Calculated properties

| compound | symmetry | case | method | result | experiment |
|---|---|---|---|---|---|
| rhombohedral CaCN<sub>2</sub> | R-3m, #166 | at 20 GPa | HSE06@PBE | calculated smallest direct gap 5.344 eV | - |
| rhombohedral ordered Ga<sub>0.5</sub>Al<sub>0.5</sub>N | R3m, #160 | ε_[1-100] = +0.5%, uniaxial | DFT-PBEsol | mean transverse strain -0.124 % | - |
| hexagonal Li3Sb | P63/mmc | - | GLLB-SC | hole mass (harmonic mean over directions) 0.493 m_e | - |
| hexagonal In<sub>2</sub>PdNi<sub>3</sub> | P-6m2, #187 | - | MACE-MPA-0 (machine-learned potential) | elastic constant C44 30.58 GPa; Poisson's ratio (Hill average) 0.316; longitudinal speed of sound in a polycrystal 4.264 km/s; transverse speed of sound in a polycrystal 2.212 km/s; elastic Debye temperature 288.5 K | - |
| rock-salt ScAs | - | - | AM05 | Poisson's ratio (Hill average) 0.246; longitudinal speed of sound in a polycrystal 5.775 km/s; transverse speed of sound in a polycrystal 3.354 km/s; elastic Debye temperature 409.2 K | - |
| SrPbSe2 | P4/mmm | - | DFT-PBEsol | elastic Debye temperature 218.9 K | - |
| tetragonal WSiC<sub>2</sub> | P-4m2, #115 | - | PET-OMAD-S (machine-learned potential) | lowest optical phonon at the zone centre (negative if imaginary) 74.91 cm⁻¹ | - |
| antifluorite Li<sub>2</sub>Se | - | - | GW (G0W0@PBE) | calculated smallest direct gap 5.092 eV | - |
| A15 SnV<sub>3</sub> | - | - | LDA (VWN) | calculated band gap 0.00 eV | band gap 0 eV (A15, a metal, no gap) |
| BN | F-43m | at 6 GPa | GFN1-xTB (tight binding) | hole mass (harmonic mean over directions) 0.740 m_e | - |
| cubic ordered K<sub>0.5</sub>Na<sub>1.5</sub>O | Pn-3m, #224 | - | WC | volume 16.4 Å³/atom | - |
| AlN | - | -1% isotropic strain within the (0001) plane | PBEsol+D3 | calculated smallest direct gap 4.339 eV | unstrained AlN (P63mc): band gap 6.28 eV |
| rock-salt ScSe | - | ε_[110] = +0.75%, uniaxial | DFT-PBEsol | density 5.231 g/cm³; mean distance to the nearest neighbour 2.697 Å; shortest distance from Se to its first shell of neighbours 2.697 Å; longest distance from Se to its first shell of neighbours 2.701 Å; mean transverse strain -0.258 % | - |
| trigonal CuAgIrRh | P3m1, #156 | - | PET-MAD-S 1.6 (machine-learned potential) | formation energy 0.14 eV/atom | - |
| rhombohedral SnAuAg | R3m, #160 | using the AgInSn cell parameters | r2SCAN+SOC | density of states within about 0.2 eV of the Fermi level 0.319 states/eV per atom; mean Fermi velocity 8.201 10⁵ m/s | - |
| rhombohedral NaN<sub>3</sub> | - | +1.6% (0001) biaxial strain, out-of-plane dimension fixed | HSE06@PBE | calculated band gap 5.32 eV | - |
| A-La<sub>2</sub>O<sub>3</sub> | - | - | DFT-PBEsol | volume 15.9 Å³/atom | La2O3 (Ia-3): volume 18.62 Å³/atom (diffraction) |
| tetragonal TiSiO<sub>4</sub> | I-4m2, #119 | - | rigid-ion Morse (force field) | longitudinal speed of sound in a polycrystal 8.932 km/s; transverse speed of sound in a polycrystal 4.218 km/s; elastic Debye temperature 520.4 K | - |
| rhombohedral AlGaO<sub>3</sub> | R3m, #160 | -0.5% isotropic strain within the (0001) plane | r2SCAN+D3(BJ) | hole mass (harmonic mean over directions) 0.941 m_e; energy relative to the unstrained cell 0.315 meV/atom; mean in-plane stress, positive in tension -1.265 GPa | - |
| tetragonal GaBAs<sub>2</sub> | P-4m2, #115 | - | GW (G0W0@PBE) | calculated smallest direct gap 1.201 eV | - |
| C15 Rh<sub>2</sub>Lu | Fd-3m, #227 | - | PET-OMAD-S (machine-learned potential) | longitudinal speed of sound in a polycrystal 4.525 km/s; transverse speed of sound in a polycrystal 2.288 km/s; elastic Debye temperature 298.4 K | - |
| Li2HI | P4/mmm | - | DFT-PBEsol | shear modulus (Hill average) 16.01 GPa; Young's modulus (Hill average) 39.10 GPa; highest zone-centre vibration of the computed cell 461.2 cm⁻¹; Poisson's ratio (Hill average) 0.221; longitudinal speed of sound in a polycrystal 3.897 km/s; transverse speed of sound in a polycrystal 2.332 km/s | - |
| L12 Pd<sub>3</sub>Au | - | - | DFT-PBEsol | formation energy -0.05 eV/atom | - |
| In2PAs | P-4m2 | - | DFT-PBEsol | volume 26.8 Å³/atom | - |